According to SevenNet-l3i5 (machine-learned potential), CsKPdI3Cl [Pm] has an average volume per atom of 45.1 Å3/atom.

According to B3LYP, MnGa2Se4 [I-4] (-3.6% biaxial strain in the (001) plane, other dimensions held) has a highest spin magnetic moment among all atomic sites of 4.464 μ_B, a strain-induced change in total energy of 16.89 meV atom⁻¹ and a mean in-plane stress σ∥ (positive = tensile) of -3.012 GPa. As measured, unstrained MnGa2Se4 (I-4) has an ordered moment of 4.8 μB (for Mn, neutron powder diffraction at 4.2 and 3 K).

According to MACE-MPA-0 (machine-learned potential), monoclinic Sr2HfZr2O8 [C2/m, monoclinic] has a bulk modulus B of 99 GPa.

According to vdW-DF-cx, tetragonal Mn2FeZn [P4/mmm, tetragonal] has a heat of formation of 0.15 eV per atom.

According to HSE06 hybrid DFT, orthorhombic BaSrCaSiCl2 [Imm2, orthorhombic] has an average volume per atom of 32.7 Å3/atom.

According to DFT (PBEsol), KMg4As3 [R-3m] has an average volume per atom of 24.8 Å3/atom.

At the SCAN+rVV10 level, β-Nb2N [P-31m] shows an average volume per atom of 13.3 Å3/atom.

At the DFT-LDA level, monoclinic K2LiScI5Br [Cm, monoclinic] (remark: doubtful: it includes the strain energy of another functional's geometry) shows a ΔH_mix relative to K2LiScBr6 (I4/m) and K2LiScI6 (I4/m) of 1.863 meV atom⁻¹.